When CuRb2S4Ta (No. 70) is calculated with N12, the calculated electronic band gap is 2.43 eV. We ran hybrid DFT (HSE06) on the (1 0 0) face of CoGe2Hf2 (No. 127) (12.4 Å thick film) and found that its calculated electronic band gap is 0.00 eV. We ran DFT (r2SCAN) on MoW3Zr6 (No. 38) and found that its calculated electronic band gap is 0.00 eV. We ran HISS on the (110) surface of HfRuSb (F-43m) (4.4 Å film) and found that its calculated electronic band gap is 0.00 eV. When AuPSr (No. 194) is calculated with DFT (PBEsol), the calculated electronic band gap is 0.00 eV. We ran hybrid DFT (HSE06) on the (1 1 0) face of fluorite CeO2 (9.5 Å thick film) and found that its calculated electronic band gap is 3.17 eV. In experiments on bulk CeO2 (fluorite, Fm-3m), the band gap is 3.2 eV (single crystal, UV-visible absorption). We ran hybrid DFT (HSE06) on the (0 1 0) face of Cu5MgSc6 (No. 65) (6.9 Å thick film) and found that its calculated electronic band gap is 0.00 eV. We ran B1WC on PtSe4Te (No. 2) (remark: doubtful) and found that its calculated electronic band gap is 0.65 eV. When a freestanding sheet of ISi2Te2 (No. 2) (2 layers thick) is calculated with HSE12, the calculated electronic band gap is 2.37 eV. We ran hybrid DFT (HSE06) on the (1 0 0) face of cristobalite-type GeO2 (No. 92) (12.5 Å thick film) and found that its calculated electronic band gap is 5.11 eV. In experiments on bulk GeO2 (rutile, P42/mnm), the band gap is 4.68 eV (10 K, optical absorption). We ran hybrid DFT (HSE06) on the (0 1 0) face of Pb4Se4SnTe (No. 8) (6.5 Å thick film) and found that its calculated electronic band gap is 0.96 eV. As measured, bulk Pb4Se4SnTe (alloy, Fm-3m) has a band gap of 0.14 eV (300 K, handbook value). We ran hybrid DFT (HSE06) on the (1 0 0) face of Pt7Sb2Sn (No. 139) (7.9 Å thick film) and found that its calculated electronic band gap is 0.00 eV.